Simulation summary

| Formula | Symmetry | System | Functional | Remark | Result | experiment |
|---|---|---|---|---|---|---|
| AuCoO4P | Cmcm, orthorhombic | - | PBE+U | - | formation energy -1.58 eV/atom | - |
| BiSb3Te6 | R3m, rhombohedral | biaxially strained by -4.5% in the (0001) plane, cell otherwise fixed | LDA | - | energy relative to the unstrained cell 47.26 meV/atom; mean in-plane stress, positive in tension -5.588 GPa | - |
| OSb2Si2 | I4/mmm, tetragonal | - | r²SCAN | - | density of states within about 0.2 eV of the Fermi level 0.330 states/eV per atom | - |
| hexagonal Na3Sb | P63/mmc | +2% uniaxial strain along [1-100] | vdW-DF-cx | - | volume 30.3 Å³/atom | unstrained Na3Sb (P63/mmc): volume 29.48 Å³/atom (diffraction) |
| Ga3AlP4 | P-4m2 | - | PBEsol | - | lattice constant a 3.854 Å; lattice constant c 10.88 Å; density 3.700 g/cm³; mean distance to the nearest neighbour 2.358 Å | - |
| YLiOSe | P3m1 | - | PBE0@PBE | - | calculated band gap 3.29 eV | - |
| BrK2PPb | Cmmm, orthorhombic | - | r²SCAN | - | volume 35.6 Å³/atom | - |
| GaVO4 (gallium orthovanadate) | Cmmm, orthorhombic | at p = 10 GPa | SevenNet-l3i5 (machine-learned potential) | - | volume 9.8 Å³/atom | - |
| O2PbTeTi | P4mm, tetragonal | - | PBEsol | - | mean electron effective mass 0.58 m_e | - |
| N2OTi2 | Cmc2_1, orthorhombic | [100] axis strained uniaxially by +1% | PBE | doubtful | hole mass (harmonic mean over directions) 1.942 m_e | - |
| ordered Sn0.25Si0.75C | P-43m, cubic | +0.5% isotropic strain within the (111) plane | PBE | - | mean electron effective mass 0.56 m_e | - |
| CO8Si3 | C2/m, monoclinic | - | r²SCAN | doubtful: two programs disagree under PBEsol | lattice constant a 8.554 Å | - |
| CsCl-type iron monoaluminide | - | [001] axis strained uniaxially by -1% | EAM (force field) | - | energy relative to the unstrained cell 0.247 meV/atom; uniaxial stress, positive in tension -0.620 GPa | - |
| half-Heusler HfPdSn | - | - | r²SCAN | - | Poisson's ratio (Hill average) 0.296; longitudinal speed of sound in a polycrystal 4.580 km/s; transverse speed of sound in a polycrystal 2.467 km/s; elastic Debye temperature 296.8 K | - |
| LaSb2 (lanthanum diantimonide) | Cmce, orthorhombic | +1.2% isotropic strain within the (001) plane | PBEsol | doubtful | density of states within about 0.4 eV of the Fermi level 0.422 states/eV per atom; energy relative to the unstrained cell 2.465 meV/atom | - |
| TiSe2 (titanium(IV) selenide) | - | 2D form, at the lattice parameters of GeSe2 | PBE | - | density of states within about 0.2 eV of the Fermi level 0.231 states/eV per atom | - |